{"formula": "TiGe", "sg": "P2₁3, no. 198", "xc": "PBEsol+DMFT", "largest persistent d-electron local moment in the paramagnet [μB]": 0.195, "maximum instantaneous local moment of a d shell [μB]": 1.642, "mass enhancement m*/m": 1.181}
{"formula": "NaVF₃", "sg": "Imma, no. 74", "xc": "DFT (r2SCAN)", "mean atomic volume [Å^3/atom]": 12.7}
{"formula": "V₇Pt", "sg": "I4/mmm, no. 139", "xc": "DFT (r2SCAN)", "mean atomic volume [Å^3/atom]": 13.4}
{"formula": "PdIn", "sg": "P6/mmm, no. 191", "xc": "DFT (r2SCAN)", "ρ [g/cm^3]": 9.046, "mean nearest-neighbor separation [Å]": 2.768, "lattice parameter a [Å]": 5.609, "cell length c [Å]": 4.471, "minimum distance from Pd to any other atom [Å]": 2.760}
{"formula": "LuAl₂CNO", "sg": "R3̄m, no. 166", "xc": "MACE-MPA-0+D3(BJ) (machine-learned potential)", "minimum optical phonon frequency ω_min at the Γ point (imaginary modes negative) [cm⁻¹]": 67.64}
{"formula": "MgHgCd₂Te₄", "sg": "R3m, no. 160", "xc": "PBE0", "calculated smallest valence-to-conduction band gap at the same k-point [eV]": 1.734}
{"formula": "Pt₆InGe", "sg": "Fmmm, no. 69", "xc": "SevenNet-0 (machine-learned potential)", "E_f [eV atom⁻¹]": -0.24}
{"formula": "Ag2CdGeS3Te", "sg": "Pm", "xc": "DFT (r2SCAN)", "mean atomic volume [Å^3/atom]": 25.1}
{"formula": "RbTlHg₂Sb₂", "sg": "P3̄m1, no. 164", "case": "constrained to the CsTlHg₂Sb₂ lattice", "xc": "DFT-PBEsol", "stiffness matrix element C44 [GPa]": 9.50, "Poisson's ratio (Voigt–Reuss–Hill average)": 0.295, "longitudinal acoustic velocity (polycrystalline average) [km/s]": 2.232, "aggregate shear-wave velocity V_S [km/s]": 1.204, "θ_D from the mean sound velocity [K]": 123.1}
{"formula": "Lu₂ScAlO₆", "sg": "C2/m, no. 12", "case": "-3% [010] uniaxial strain", "xc": "DFT-PBEsol", "mean atomic volume [Å^3/atom]": 10.8}
{"formula": "Mn₂Pd₃Ag₄Au₂", "sg": "C2/m, no. 12", "case": "ferromagnetic", "xc": "hybrid DFT (HSE06)", "E_f [eV atom⁻¹]": -0.29}
{"formula": "BaMn₂F₆", "sg": "P3̄1m, no. 162", "case": "FM configuration", "xc": "B3PW91", "calculated band gap [eV]": 4.87}
{"formula": "LiCa₂AgCl₆", "sg": "R3, no. 146", "xc": "DFT (r2SCAN)", "median optical transition energy [eV]": 9.724}
{"formula": "BaSiN₂", "sg": "I4̄2d, no. 122", "xc": "MACE-MPA-0 (machine-learned potential)", "isotropic shear modulus μ (Hill approximation) [GPa]": 45.03, "polycrystalline Young's modulus (Hill) [GPa]": 120.1, "stiffness matrix element C11 [GPa]": 252.6, "stiffness matrix element C12 [GPa]": 60.25, "stiffness matrix element C13 [GPa]": 96.05, "stiffness matrix element C33 [GPa]": 123.6}
{"formula": "1T-PdSe2", "sg": "P-3m1", "case": "+1% uniaxial strain along [1-100]", "measured": "unstrained PdSe2 (Pbca): volume 21.20 Å³/atom (diffraction)", "xc": "DFT-PBEsol", "mean atomic volume [Å^3/atom]": 19.2}
{"formula": "CaAlNO", "sg": "Pca2₁, no. 29", "xc": "SevenNet-l3i5 (machine-learned potential)", "isotropic shear modulus μ (Hill approximation) [GPa]": 52.17, "polycrystalline Young's modulus (Hill) [GPa]": 136.6, "Poisson's ratio (Voigt–Reuss–Hill average)": 0.309, "longitudinal acoustic velocity (polycrystalline average) [km/s]": 7.929, "aggregate shear-wave velocity V_S [km/s]": 4.168, "θ_D from the mean sound velocity [K]": 584.0}